Calculated properties

Q: What does r²SCAN give for monoclinic VAgS2 (space group C2/m, No. 12)?
A: The calculated band gap is 0.00 eV.

Task: estimate the HSE06 result for monoclinic VCdCl4 (space group C2/m, No. 12).
Answer: calculated band gap 3.40 eV

Q: What does HSE06 give for monoclinic YCe3La2N6 (space group C2/m, No. 12)?
A: The calculated band gap is 0.00 eV.

Task: estimate the HSE06 result for cubic NiPbCs2Br6 (space group Fm-3m, No. 225).
Answer: calculated band gap 2.70 eV

Q: What does HSE06 give for hexagonal Mo3TlSe3 (space group P63/m, No. 176)?
A: The calculated band gap is 0.00 eV.
Experimentally, it has a band gap of 0 eV (a metal, no gap).

Task: estimate the HSE06 result for C4H6HgN8S2 (space group P21/c).
Answer: calculated band gap 3.73 eV

Q: What does HSE06 give for rhombohedral CoLa2GeO6 (space group R-3, No. 148)?
A: The calculated band gap is 4.33 eV.

Task: estimate the HSE06 result for monoclinic RhCe4Br5 (space group C2/m, No. 12).
Answer: calculated band gap 0.00 eV

Task: estimate the HSE06 result for Ag6(AsF6)F6 (space group R-3).
Answer: calculated band gap 0.00 eV

Task: estimate the HSE06 result for orthorhombic MnYKSe3 (space group Cmcm, No. 63).
Answer: calculated band gap 2.87 eV

Q: What does HSE06 give for triclinic C16H19BrO3 (space group P-1, No. 2)?
A: The calculated band gap is 4.48 eV.

Task: estimate the HSE06 result for usovite (Al2MgCaBa2F14).
Answer: calculated band gap 9.75 eV